Calculated properties

rhombohedral Bi2 Ge1 Mn1 S6 in R3, Mg on the Bi site (Mg_{Bi}) (site 1 of 2), on 1 of 6 sublattice sites / r2SCAN meta-GGA (remark: not the ground state; doubtful: the moment doesn't fit the electron count, so bands are partly filled on this k-mesh) / calculated energy separation between the highest filled and lowest empty states: 0.000 eV
tetragonal Mg1 O2 Zn1 in P4/nmm, Cu on the Zn site (Cu_{Zn}), on 1 of 8 sublattice sites / MS0 / total spin magnetic moment of the cell: 1 μB / max. atomic spin moment ms: 0.693 μB
monoclinic Li1 O3 Ru1 in C2/m, neutral missing O atom (v_{O}) (site 2 of 2), pure-element reservoirs, 30-atom supercell / MS0 (remark: doubtful: it includes the strain energy of another functional's geometry) / ΔEf: 2.3 eV
CdHg3Se3S in R3m / Stillinger-Weber (force field) / K0: 55 GPa
orthorhombic Cd3 Mg2 Se2 Te3 in Imm2 / DFT (PBEsol) / transverse acoustic velocity vT in polycrystalline form: 1.655 km/s / Debye temperature from elastic wave velocities: 176.2 K
Ag1 Ru2 Y4, thin (0001)-oriented layer, about 8 Å thick, orientation given in the ordered crystal's axes, with lanthanum in place of the outermost yttrium / HSE06 hybrid DFT / E_vac − EF: 2.2 eV
InGa3Se3S, Fe substituting for Ga (next to 1 In, 1 S and 2 Se) in a sheet, 1 in 12 / r2SCAN meta-GGA / total spin magnetic moment of the cell: 3 μB / max. atomic spin moment ms: 3.039 μB
tetragonal Fe1 Mo4 Ta5 in P4/mmm, neutral missing Fe atom (v_{Fe}), 40-atom simulation cell / r2SCAN meta-GGA / avg. 1NN radial relaxation around the defect (+ outward, − inward): -0.035 Å / largest displacement of a host atom: 0.036 Å
(110) orthorhombic La1 O1 S1 surface in Cmce, 10.7 Å thin film / r²SCAN+D4 / calculated band gap Eg: 2.2 eV; vs observed: La1 O1 S1 (Cmce): optical gap = 2.56 eV (the onset of absorption within the sulphur pairs, at an unstated temperature, by diffuse reflectance, on a powder)
monoclinic Cu1 In1 Mg4 in C2/c / r2SCAN meta-GGA / shortest interatomic distance: 2.637 Å
monoclinic Pd2 Pt3 Te1 in C2/m / DFT (PBEsol) / arithmetic mean of the Voigt and Reuss shear moduli: 31.16 GPa / isotropic Young's modulus in the Voigt–Reuss–Hill (VRH) scheme: 88.97 GPa / max. Γ phonon freq. (computed cell): 200.2 1/cm / Poisson's ratio (Hill): 0.428 / vL (polycrystal): 3.927 km/s / transverse acoustic velocity vT in polycrystalline form: 1.396 km/s
rhombohedral Cu2 Mg2 Sn2 Sr1 in R-3m / HISS / electronic density of states near the Fermi level (within about 0.4 eV): 0.159 states/eV per atom